When ZrMo2C (space group P6_3/mmc) is calculated with PBEsol, the average volume per atom is 15 A^3/atom. When AlNbO4 (space group F-43m) is calculated with mBEEF, the formation energy is -3.1 eV/atom. When Tl2ZrCl4IBr (space group Cm) is calculated with PBEsol (remark: doubtful), the directional harmonic mean hole mass ⟨1/mh*⟩⁻¹ is 1.115 m_e. When Ni3Pd (space group Fmmm) is calculated with vdW-DF-cx, the electronic DOS in a window of about ±0.4 eV centered on the Fermi energy is 1.523 states/eV per atom, the spin polarisation in the vicinity of the Fermi level is -65.10 % and the maximum site-projected spin moment is 0.707 μB. When BaY2O4 (space group Cmcm) is calculated with HSE06, the computed band gap is 4.4 eV. We ran r2SCAN on LaNiGe (space group P4/nmm) and found that its electronic DOS in a window of about ±0.2 eV centered on the Fermi energy is 0.746 states/eV per atom, its isotropically averaged Drude plasma energy is 2.953 eV, its basal-plane Drude plasma energy ħω_p is 3.184 eV, its c-axis Drude plasma frequency is 2.426 eV, its direction-averaged ρλ is 19.62 10⁻¹⁶ Ω m² and its ρλ perpendicular to the c-axis is 17.23 10⁻¹⁶ Ω m². When RbFeIrAs2 (space group I-4m2) is calculated with optB88-vdW, the maximum site-projected spin moment is 0.401 μB. We ran r2SCAN on cubic BaZrO3 (uniaxial strain ε = -1% along [001]) and found that its strain energy is 1.357 meV atom⁻¹ and its stress along the uniaxial loading direction (positive for tension) is -2.968 GPa. When CsMg4Bi3 (space group P4/mmm) is calculated with PET-MAD-S 1.6 (machine-learned potential) (remark: without LO-TO splitting), the maximum zone-center phonon frequency (no LO-TO splitting) is 253 cm-1. When Al2Tl2SSe3 (space group P3m1) is calculated with HSE06, the computed smallest direct gap is 1.900 eV. When KAlC2O6 (space group R-3) is calculated with HSE06, the computed band gap is 6.7 eV. We ran LDA on CsKAuP (space group Ama2) and found that its directional harmonic mean hole mass ⟨1/mh*⟩⁻¹ is 1.251 m_e. Measurements on BaS3 (P-421m) find a band gap of 2.51 eV (nanostructure, diffuse reflectance). When BaS3 (space group P-421m) (on the lattice of BaSe3) is calculated with HISS, the computed band gap is 2.8 eV. We ran HISS on MnSiO3 (space group R-3) ((0001) in-plane biaxial strain of +1.6%) and found that its lowest zone-centre optic mode frequency (negative when imaginary) is 176.8 cm-1. Measurements on Ga2O3 (monoclinic beta, C2/m) find a highest zone-centre phonon of 766.9 cm⁻¹ (single crystal, 293 K, polarized micro-Raman). When bixbyite Ga2O3 is calculated with PBEsol (remark: without LO-TO splitting), the maximum zone-center phonon frequency (no LO-TO splitting) is 695 cm-1. When LiSiNO (space group Pmmn) is calculated with HSE06, the computed smallest direct gap is 5.606 eV. We ran r2SCAN on SrMgGe (space group Pnma) and found that its ΘD (elastic) is 326.9 K. When Ti4CO (space group P2/m) is calculated with LDA (remark: without LO-TO splitting), the maximum zone-center phonon frequency (no LO-TO splitting) is 672 cm-1. When HgMg5S4Te2 (space group R3) is calculated with PBEsol, the low-frequency dielectric constant is 9. We ran PBEsol on Sc2InAlN4 (space group R-3m) (uniaxial strain ε = -1% along [0001]) and found that its average volume per atom is 11 A^3/atom. We ran MACE-MPA-0 (machine-learned potential) on WGeSi (space group I4mm) and found that its lowest zone-centre optic mode frequency (negative when imaginary) is 151.1 cm-1. We ran r2SCAN on NaLaHfO4 (space group P4/nmm) and found that its formation energy is -3.3 eV/atom. When RuB (space group P6_3/mmc) is calculated with SOGGA, the average volume per atom is 10 A^3/atom. We ran PBE0 on half-Heusler TiCoSb (+2.4% biaxial strain in (001), no Poisson relaxation) and found that its computed smallest direct gap is 3.108 eV.